Crystal & Space group & Case & Method & Remark & Result & measured \\
\hline
Ba$_{2}$TiCrO$_{6}$ & P3m1 & - & PBE+U & - & cell volume per atom 13 Å³ per atom & - \\
LuTaO$_{4}$ & P$\bar{4}$m2 & under an applied pressure of 12 GPa & GW (G0W0@PBE) & doubtful & calculated band gap 1.9 eV & - \\
CsNaF$_{2}$ & P4/mmm & - & PBE & - & electron effective mass m* 0.54 mₑ & - \\
Zn$_{2}$SeTe & R3m & uniaxial strain ∥ [0001]: -1% & PBEsol & - & cell volume per atom 25 Å³ per atom & - \\
CsCl-type AgLa & - & -1% isotropic strain within the (001) plane & PBE & - & lowest optical phonon frequency at Γ (imaginary shown as negative) 94.07 1/cm & - \\
HfSnS$_{2}$Se$_{2}$ & P3m1 & - & r2SCAN+D3(BJ) & - & reciprocal of the direction-averaged inverse hole effective mass 0.346 mₑ & - \\
MoSe2 & - & sheet, +3% biaxial strain in its plane & PBE & - & lowest optical phonon frequency at Γ (imaginary shown as negative) 157.4 1/cm & - \\
Hf1 O6 Ru1 Sr2 & P4/mcc & +2.4% biaxial strain in (001), no Poisson relaxation & PBE & - & direction-averaged in-plane stress σ$_{ip}$ (positive for tension) 7.936 GPa & - \\
BaPbZr$_{2}$O$_{6}$ & Cm & -2.25% isotropic strain within the (100) plane & SevenNet-l3i5 (machine-learned potential) & - & cell volume per atom 15 Å³ per atom & - \\
zinc-blende ZnS & F-43m & - & PBE & - & average high-frequency dielectric constant 5.922; directionally averaged long-wavelength refractive index 2.434; birefringence n$_{∥}$ − n$_{⊥}$ relative to the optic axis 0.000 & electronic permittivity = 5.14 (zincblende), refractive index = 2.37 (at 589 nm); ZnS (wurtzite, P63mc): size of the birefringence = 0.004 (single crystal, at 1400 nm) \\
SiCO$_{4}$ & C2 & - & HSE06@PBE & - & calculated band gap 6.9 eV & - \\
GaAl2P2As & Cm & +3% biaxial strain in the (001) plane & PBE & - & energy relative to the unstrained structure 19.85 meV/atom; direction-averaged in-plane stress σ$_{ip}$ (positive for tension) 4.695 GPa & - \\
BaPb3 & R-3m & -0.75% biaxial strain in the (0001) plane & r2SCAN & doubtful & energy relative to the unstrained structure 0.963 meV/atom & - \\
HfSiC$_{2}$ & P6$_{3}$mc & - & SCAN & - & cell volume per atom 13 Å³ per atom & - \\
hcp Ag & P6$_{3}$/mmc & starting from hexagonal close packing & PBE+D2 & doubtful & mean carrier speed at the Fermi energy 12.83 10⁵ m/s & - \\
K2TaNbO6 & P4/mmm & - & PBEsol & - & ΔE$_{f}$ -2.7 eV/atom & - \\
Hf3ZrO8 & P-4m2 & - & r2SCAN & - & calculated band gap 5.0 eV & - \\
NaAlTe2 & I4/mcm & +1.5% uniaxial strain along [100] & SCAN & - & cell volume per atom 29 Å³ per atom & - \\
InAl7P5As3 & Cm & on the lattice of InGa7P5As3 & vdW-DF-C09 & - & reciprocal of the direction-averaged inverse hole effective mass 0.301 mₑ & - \\
Zn$_{3}$SeTe$_{2}$ & I$\bar{4}$m2 & - & PBEsol & - & electron effective mass m* 0.08 mₑ & - \\
Pb$_{2}$SeTe & R$\bar{3}$m & -0.5% isotropic strain within the (0001) plane & PET-OMat-S (machine-learned potential) & - & energy relative to the unstrained structure 0.235 meV/atom; direction-averaged in-plane stress σ$_{ip}$ (positive for tension) -0.238 GPa & - \\
HfTi$_{7}$Si$_{8}$ & Pm & uniaxially strained by +1% along [010], zero transverse strain & MACE-MPA-0 (machine-learned potential) & - & energy relative to the unstrained structure 1.229 meV/atom; longitudinal stress in uniaxial tension (+) or compression (−) 2.596 GPa & - \\
Sn$_{2}$Ge$_{3}$SiN$_{8}$ & C2 & +2.4% isotropic strain within the (001) plane & PBE & - & energy relative to the unstrained structure 14.06 meV/atom; direction-averaged in-plane stress σ$_{ip}$ (positive for tension) 7.501 GPa & - \\
Ta5CrC6 & C2/m & - & PBEsol & - & avg. NN distance at the Cr site (6 neighbors) 2.165 Å & - \\